1. Mn2SeSO8 (Amm2), spins ferromagnetic: DFT-PBEsol net magnetic moment μ 0.83 Bohr magnetons per atom
2. CaCu3Pt4O12 (Im-3): DFT-PBE density ρ 9.104 g/cm³, mean nearest-neighbour (NN) spacing 1.994 Å, lattice parameter along the a axis 7.599 Å, ⟨d⟩ from the Pt site to its 6 NNs 2.049 Å; vs experiment: a = 7.489 Å (diffraction)